Calculated properties

WSSe (P3̄m1, No. 164) was studied in PBE+D3(BJ), where its volume per atom equals 18.6 Å³/atom.
Within PBE, magnesium chloride (P4₂/mnm, No. 136) ((001)-plane biaxial strain: -2%) (remark: without LO-TO splitting) is found to have a maximum zone-center phonon frequency (no LO-TO splitting) of 298 cm^-1.
Within PBEsol, ordered In₀.₅Al₀.₅ (R3̄m, No. 166) is found to have a volume per atom of 21.1 Å³/atom.
Within GLLB-SC, SnSSe (P3m1, No. 156) (cell parameters taken from ZrSSe) is found to have a theoretical smallest direct gap of 2.120 eV.
ordered Sc₀.₅In₀.₅N (Cm, No. 8) was studied in PBE (remark: doubtful), where its hole effective mass (harmonic mean over directions) equals 1.918 mₑ.
Within PBEsol, Ga₂InP₃ (P3m1, No. 156) is found to have a formation energy of -0.30 eV per atom.
beta-germanium nitride (P6₃/m, No. 176) was studied in PBEsol, where its CBM effective mass equals 0.25 mₑ.
magnesium sulfide (P3m1, No. 156) ((0001)-plane biaxial strain: +2%) was studied in PBE+D3(BJ), where its average high-frequency dielectric constant equals 4.029, its static refractive index n(0) averaged over directions equals 2.007 and its extraordinary minus ordinary refractive index equals -0.001. Experiment gives unstrained MgS (Fm-3m) a refractive index of 2.271 (at 589 nm, 298 K). Experiment gives unstrained MgS (rock-salt, Fm-3m) an electronic permittivity of 5.11.
antiperovskite InCo₃N (FM state) was studied in PBEsol, where its density of states within about 0.4 eV of the Fermi energy equals 0.798 states/eV per atom, its spin polarization around the Fermi energy equals -37.26 % and its maximum local spin moment equals 0.858 μB.
Within r²SCAN, cubic boron arsenide is found to have an average high-frequency dielectric constant of 9.317, a static refractive index n(0) averaged over directions of 3.052 and an extraordinary minus ordinary refractive index of 0.000. In experiments on it, the refractive index is 3.04 (at 908 nm, Fabry-Perot interference).
Cd₆Se₅Te (Cm, No. 8) ((100)-plane biaxial strain: +0.8%) was studied in bond-order (force field), where its strain energy equals 0.835 meV atom⁻¹ and its mean in-plane stress (negative in compression) equals 0.578 GPa.
Ni₄PtFe (P3m1, No. 156) was studied in PBE, where its net magnetization equals 0.91 μB/atom.
HfSiC₂ (R3m, No. 160) was studied in GLLB-SC, where its hole effective mass (harmonic mean over directions) equals 1.177 mₑ.
Within rev-vdW-DF2, Pb₂BaC₂O₆F₂ (R3̄m, No. 166) (-2.25% (101̄0) biaxial strain, out-of-plane dimension fixed) is found to have a strain energy of 6.868 meV atom⁻¹ and a mean in-plane stress (negative in compression) of -3.202 GPa.
Within r2SCAN+rVV10, a 2D sheet of MoSeTe is found to have an IP of 5.17 eV.
Within HSE06@PBE, tetragonal strontium carbide (I4/mmm, No. 139) (-1.5% uniaxial strain parallel to [110]) is found to have a theoretical smallest direct gap of 3.679 eV.
A 2D sheet of Bi₂SnTe₄ was studied in HSE06, where its theoretical smallest direct gap equals 1.318 eV.
Within r²SCAN, Sn₄AgAu₂Co (P2/m, No. 10) is found to have a density of states within about 0.2 eV of the Fermi energy of 0.389 states/eV per atom, a spin polarization around the Fermi energy of -13.00 % and a maximum local spin moment of 0.853 μB.
CdMg₂PAs (P3m1, No. 156) ((0001)-plane biaxial strain: -1.2%) was studied in PBE, where its unit-cell parameter a equals 4.195 angstrom, its c-axis lattice parameter equals 6.853 angstrom, its mass per unit volume equals 4.245 g/cm3, its ⟨dNN⟩ equals 2.665 angstrom, its shortest Cd–neighbor distance in the first coordination shell equals 2.667 angstrom and its longest Cd bond length in the first coordination shell equals 2.709 angstrom.
water (Cmc2₁, No. 36) was studied in MACE-MPA-0+D3(BJ) (machine-learned potential), where its volume per atom equals 9.6 Å³/atom. Measurements on it find a volume of 10.72 Å³/atom (diffraction).
ordered Hf₀.₇₅Zr₀.₂₅S₁.₅Se₀.₅ (Pm, No. 6) (+4.5% (001) biaxial strain, out-of-plane dimension fixed) was studied in LDA, where its theoretical band-gap energy equals 0.54 eV.
Cd2SSe (P-4m2) (+1.5% biaxial strain in the (001) plane) was studied in Stillinger-Weber (force field), where its strain energy equals 3.763 meV atom⁻¹ and its mean in-plane stress (negative in compression) equals 1.500 GPa.
CoNd₂O₄ (I4/mmm, No. 139) was studied in PBE, where its formation energy equals -2.52 eV per atom.
Within PBE+U, Ni₂CoRb₃F₉ (P6₃/mmc, No. 194) is found to have a net magnetization of 0.00 μB/atom.